Calculated properties

1. O$_{4}$RhSr$_{2}$ (space group No. 139): r2SCAN (remark: the magnetic order is undecided) largest atomic moment 0.60 μB, magnetisation 0.14 T, size of the spin polarisation at Fermi level 91 %, lead of parallel spins over the best other order 0.0 meV per magnetic atom
2. Sc3NbO (space group Pm-3m): r2SCAN largest atomic moment 0.60 μB, magnetisation 0.14 T, size of the spin polarisation at Fermi level 45 %, lead of parallel spins over the best other order 25 meV per magnetic atom
3. Fe$_{5}$Ga$_{3}$Sn$_{2}$ (space group No. 63): r2SCAN largest atomic moment 2.62 μB, magnetisation 0.90 T, size of the spin polarisation at Fermi level 42 %, lead of parallel spins over the best other order 21 meV per magnetic atom
4. Ti6CrCo5 (space group Cmmm): r2SCAN largest atomic moment 1.30 μB, magnetisation 0.22 T, size of the spin polarisation at Fermi level 60 %, lead of parallel spins over the best other order 43 meV per magnetic atom
5. Ta7S12 (space group P-31m): r2SCAN+rVV10 (remark: the magnetic order is undecided) largest atomic moment 0.46 μB, magnetisation 0.00 T, size of the spin polarisation at Fermi level 0.00 %, lead of parallel spins over the best other order 0.0 meV per magnetic atom
6. NbO$_{6}$Ti$_{2}$ (space group No. 162): r2SCAN largest atomic moment 0.25 μB, magnetisation 0.12 T, size of the spin polarisation at Fermi level 92 %, lead of parallel spins over the best other order 11 meV per magnetic atom
7. Mn$_{6}$Sn$_{6}$Zr (space group No. 191): r2SCAN largest atomic moment 3.63 μB, magnetisation 0.00 T, size of the spin polarisation at Fermi level 0.00 %, lead of parallel spins over the best other order -24 meV per magnetic atom; vs measured: ordered moment = 2.11 μB (powder, for Mn, 2 K, neutron diffraction)
8. Cd$_{31}$O$_{16}$Te$_{16}$Ti (space group No. 5): r2SCAN (remark: the magnetic order is undecided) largest atomic moment 0.54 μB, magnetisation 0.01 T, size of the spin polarisation at Fermi level 1 %, lead of parallel spins over the best other order 0.0 meV per magnetic atom
9. MnO$_{4}$Pr (space group No. 14): r2SCAN+rVV10 (remark: 4f moments left out; the magnetic order is undecided) largest atomic moment 1.47 μB, magnetisation 0.29 T, lead of parallel spins over the best other order -1 meV per magnetic atom
10. Li$_{2}$MnN$_{2}$ (space group No. 164): r2SCANh (remark: the magnetic order is undecided) largest atomic moment 2.70 μB, magnetisation 0.00 T, lead of parallel spins over the best other order 0.0 meV per magnetic atom
11. MnO$_{8}$W$_{2}$Y (space group No. 2): r2SCAN+U largest atomic moment 4.14 μB, magnetisation 0.00 T, lead of parallel spins over the best other order -31 meV per magnetic atom
12. Zn2Co3O8 (space group P63mc): r2SCAN+U largest atomic moment 0.82 μB, magnetisation 0.00 T, lead of parallel spins over the best other order -1 meV per magnetic atom